r²SCAN predicts that Cd2Zn4S3Se3 (space group P3m1) has a formation energy of -0.81 eV/atom. rVV10 gives Zr5TaGe4 (space group P4/m) (remark: doubtful: it includes the strain energy of another functional's geometry) a formation energy of -0.66 eV/atom. PBEsol gives TiMnIrPd (space group P42/mmc) a formation energy of -0.49 eV/atom. r2SCAN+D3(BJ) predicts that ZrTaNbReS8 (space group Cm) has a formation energy of -1.20 eV/atom. MACE-MPA-0+D3(BJ) (machine-learned potential) predicts that ordered GaTe0.5S0.5 (space group P3m1) (P3m1 ordered phase, 17% dissimilar pairs) has a formation energy of -0.47 eV/atom. PET-OMat-S (machine-learned potential) predicts that Pb3SnZn2Te6 (space group P3m1) has a formation energy of -0.30 eV/atom. PET-OMat-S (machine-learned potential) gives TaW4S9Te (space group R3m) (remark: doubtful: it includes the strain energy of another functional's geometry) a formation energy of -0.75 eV/atom. vdW-DF2 gives C4H6O4 (space group P21/c) a formation energy of -0.66 eV/atom. PBEsol predicts that Y2Pd3ZnSi4 (space group P-4m2) has a formation energy of -0.87 eV/atom. SOGGA predicts that TaRuCoCu (space group Pmmm) has a formation energy of -0.14 eV/atom. AM05 predicts that Li4Ag3 (space group I4/mmm) (remark: doubtful: it includes the strain energy of another functional's geometry) has a formation energy of -0.16 eV/atom. PBEsol gives LiAgNaTaTe4 (space group P222) a formation energy of -0.42 eV/atom. r²SCAN predicts that Cs2Ca2H2Cl3F (space group Cmme) has a formation energy of -2.08 eV/atom. r²SCAN predicts that ZnAsP (space group P3m1) has a formation energy of 0.14 eV/atom. SCAN predicts that InAl2B2As5 (space group R3m) (remark: doubtful: it includes the strain energy of another functional's geometry) has a formation energy of -0.06 eV/atom. HSE06 gives SrCa2Tl4O9 (space group R32) (remark: doubtful: it includes the strain energy of another functional's geometry) a formation energy of -1.43 eV/atom. RPA@r2SCAN predicts that IrNi3Si2 (space group P-6m2) has a formation energy of -0.36 eV/atom. r²SCAN predicts that Ba3LaAg4 (space group R-3m) has a formation energy of -0.21 eV/atom. MACE-MPA-0 (machine-learned potential) predicts that Pt2AgCuAl6 (space group P3m1) has a formation energy of -0.52 eV/atom. LDA gives Y2H2FBr3 (space group P3m1) (remark: doubtful: it includes the strain energy of another functional's geometry) a formation energy of -2.25 eV/atom. HSE06 gives CaSe2 (space group Pna21) a formation energy of -1.38 eV/atom. r²SCAN predicts that Ti5In2 (space group C2/m) has a formation energy of -0.18 eV/atom. SCAN+rVV10 gives LaSb (space group P4/mmm) a formation energy of -1.17 eV/atom. In experiments on LaSb (Fm-3m), the formation enthalpy is -261.1 kJ/mol (300 K, direct-reaction isoperibol calorimetry). r²SCAN gives In6NPAs4 (space group Pm) a formation energy of -0.26 eV/atom. PBEsol predicts that LaPtAuZn2 (space group P4/nmm) has a formation energy of -0.65 eV/atom. LAK gives BaGa2In2O7 (space group R32) (remark: doubtful: it includes the strain energy of another functional's geometry) a formation energy of -1.98 eV/atom. rev-vdW-DF2 predicts that Cu3PO4 (space group P-3m1) has a formation energy of -1.24 eV/atom. PBEsol+D3(BJ) predicts that Cs2MgSi (space group Cmcm) (remark: doubtful: it includes the strain energy of another functional's geometry) has a formation energy of 0.03 eV/atom. PBEsol gives AgInBi (space group R3m) a formation energy of 0.09 eV/atom. r²SCAN gives Ta3NbCo8Ga4 (space group Pm-3m) (spin-polarized, FM) (remark: doubtful: it includes the strain energy of another functional's geometry) a formation energy of -0.38 eV/atom. SCAN gives cubic antiperovskite Sr3SiO (space group Pm-3m) a formation energy of -1.49 eV/atom. rev-vdW-DF2 gives TiSn2SSe5 (space group P3m1) a formation energy of -0.62 eV/atom.